{"compound": "CsSbSe2", "space_group": "No. 14", "method": "rev-vdW-DF2", "cell volume per atom [Å^3/atom]": 35.4, "expt.": "volume = 35.65 Å³/atom (diffraction)"}
{"compound": "hcp Y", "method": "PBE0", "cell volume per atom [Å^3/atom]": 34.0, "expt.": "volume = 33.79 Å³/atom (diffraction)"}
{"compound": "GdFe3B4O12", "space_group": "No. 155", "method": "HSE06", "cell volume per atom [Å^3/atom]": 10.0, "expt.": "volume = 9.87 Å³/atom (297 K, diffraction)"}
{"compound": "PbBrF", "space_group": "No. 129", "method": "r2SCAN", "cell volume per atom [Å^3/atom]": 22.5, "expt.": "volume = 22.10 Å³/atom (diffraction)"}
{"compound": "NaSb", "space_group": "P21/c", "method": "PBEsol", "cell volume per atom [Å^3/atom]": 29.1, "expt.": "volume = 29.80 Å³/atom (diffraction)"}
{"compound": "cubic SrF2", "space_group": "No. 225", "method": "MACE-MPA-0 (a learned potential that was trained on PBE), at its own relaxed structure and not DFT's", "cell volume per atom [Å^3/atom]": 17.0, "expt.": "volume = 15.54 Å³/atom (diffraction)"}
{"compound": "spinel Cr2HgSe4", "method": "revPBE+D3", "remark": "D3 may have made this false", "cell volume per atom [Å^3/atom]": 21.6}
{"compound": "spinel Cr2CoO4", "method": "MS2", "cell volume per atom [Å^3/atom]": 10.3, "expt.": "volume = 10.34 Å³/atom (diffraction)"}